Simulation summary

According to HSE06, SnTiO3 (P-1) has a calculated widest gap near the Fermi level of 3.476 eV and a calculated gap between filled and empty levels of 3.476 eV. As measured, SnTiO3 (R-3) has a band gap of 1.82 eV (powder, diffuse reflectance). According to r²SCAN, a neutral vacant scandium site (Va(Sc)) in La2Sc2Ge2N (I4/mmm) (35-atom cell) has a density of states within about 0.4 eV of the Fermi level of 0.475 states/eV per atom. At the r²SCAN level, a (010)-oriented SnZnO2 surface (Pm) (8.5 Å film) shows a calculated smallest direct gap of 1.532 eV. According to optB88-vdW, Pd5Ni3 (P4/mmm) has a density of states within about 0.4 eV of the Fermi level of 1.484 states/eV per atom, a spin polarisation near the Fermi level of -50.80 % and a largest spin moment on one atom of 0.857 μB. At the PBEsol+DMFT level, a neutral Pd vacancy in CaPdO3 (P6322) (30-atom cell) shows a largest lasting moment of a d shell in the paramagnet of 0.079 μB and a largest instantaneous moment of a d shell of 1.200 μB. According to PBEsol, lead on the phosphorus site (Pb(P)) (site 2 of 4) in RuSi4P4 (P1) (1 in 16) (remark: doubtful) has a net spin moment of the cell of 0.383 μB and a largest spin moment on one atom of 0.047 μB. At the PBEsol+D3(BJ) level, a (010)-oriented BeZnTe2 surface (Cm) (6.2 Å film) shows an ionization energy of 5.39 eV. At the PBEsol level, niobium on the titanium site (Nb(Ti)) in TiCoNi2Al4 (P4/mmm) (1 in 4) shows a density of states within about 0.4 eV of the Fermi level of 0.568 states/eV per atom. At the AM05 level, the (101) surface of LaAuO (P4/nmm) (10.6 Å film) shows a calculated smallest direct gap of 0.850 eV. According to r²SCAN, Sc substituting for Sr in CsSrF3 (Pm-3m) (1 in 8) has a lattice constant a of 4.722 Å, a mean distance from the doped site to its 6 nearest neighbours of 2.179 Å and a change in volume per atom of -2.588 %. At the PBEsol level, a (100)-oriented Ba2MgF6 surface (I4/mmm) (6.0 Å film) shows a calculated smallest direct gap of 6.167 eV. According to MACE-MPA-0 (machine-learned potential), Ir8Pt (I4/mmm) has a bulk modulus of 410 GPa. According to LDA, TiNi2Te3 (P2_1/m) (remark: doubtful: it includes the strain energy of another functional's geometry) has a formation energy of -0.39 eV per atom. According to HSE06, Ti3VO6 (Pm) has a density of states within about 0.4 eV of the Fermi level of 0.087 states/eV per atom, a spin polarisation near the Fermi level of -79.99 % and a largest spin moment on one atom of 1.780 μB. According to r²SCAN, the (010) surface of V2FePt3 (Cmmm) (17.0 Å film) (remark: not the ground state; doubtful) has a magnetic moment of 0.63 μB per atom. At the HSE06+D3(BJ) level, a free-standing 2D crystal of MgSn7O8 (Amm2) (1 layer) (remark: doubtful) shows an electron affinity of 2.09 eV. At the r²SCAN level, TiBi2 (I4/mcm) shows a formation energy of -0.16 eV per atom. According to r²SCAN, TiAu2Zn2 (Cmcm) has a density of states within about 0.4 eV of the Fermi level of 0.428 states/eV per atom. At the rVV10 level, a sheet of CoSe2 (P-3m1) (1 layer) shows a cleavage energy of 0.76 J/m². According to PBEsol, a (110)-oriented K2Li2SnTe4 surface (Fmm2) (17.3 Å film) has a calculated band gap of 1.18 eV. According to rVV10, Ru2Co5Cu5 (P3m1) (remark: doubtful: it includes the strain energy of another functional's geometry) has a formation energy of 0.13 eV per atom. At the HSE06 level, a (100)-oriented CsCNSe surface (Pnma) (4.0 Å film) shows an ionization energy of 6.25 eV. According to PET-OMat-S (machine-learned potential), Sr2AlIn (Cm) has a volume of 39.2 Å³ per atom. At the HSE06 level, MgNiSi (P4/nmm) (remark: doubtful: it includes the strain energy of another functional's geometry) shows a formation energy of -0.38 eV per atom. According to r²SCAN+D3(BJ), a sheet of HfSn4SSe9 (Cm) (1 layer) has a cleavage energy of 0.31 J/m². At the r²SCAN level, a (010)-oriented InAlSe2 surface (P-1) (5.0 Å film) shows an electron affinity of 3.61 eV. According to vdW-DF-C09, a neutral Ge-on-Sn antisite in HfSn2GeO8 (Immm) (24-atom cell, from the pure elements) (remark: doubtful: it includes the strain energy of another functional's geometry) has a formation energy of 0.13 eV. At the HSE06 level, a (101)-oriented Zn2SiO4 surface (I-42m) (12.1 Å film) shows an electron affinity of 3.59 eV. At the r²SCAN level, indium on the silicon site (In(Si)) in SiWO5 (C2/c) (1 in 4) shows a net spin moment of the cell of 1 μB and a largest spin moment on one atom of 0.086 μB. At the r²SCAN+D3(BJ) level, Hf2TiS3Se3 (R3) shows a volume of 22.6 Å³ per atom. At the PET-OMat-S (machine-learned potential) level, a (001)-oriented Mn3Fe4 surface (I4/mmm) (9.8 Å film) shows a surface energy of 2.32 J/m². At the PBEsol level, a (010)-oriented Au5Cu surface (Amm2) (8.5 Å film) shows a work function of 5.10 eV.